* rhombohedral Ca2BN2Cl (space group R-3m): DFT-HSE06 theoretical least direct gap 4.58 eV, theoretical band gap with spin-orbit coupling 4.25 eV [experiment: Ca2BN2Cl (Pnma): band gap = 3.99 eV (powder, diffuse reflectance)]
* tetragonal RaClF (space group P4/nmm): DFT-HSE06 theoretical least direct gap 6.97 eV, theoretical band gap with spin-orbit coupling 6.86 eV, theoretical least direct gap with spin-orbit coupling 6.86 eV